How well do first-principles methods describe NaCa6TiSi4O16(O2) (P-1)?

Volume. Calculations give 13.16 Å³/atom with r2SCAN. In the lab it is 13.02 Å³/atom (diffraction).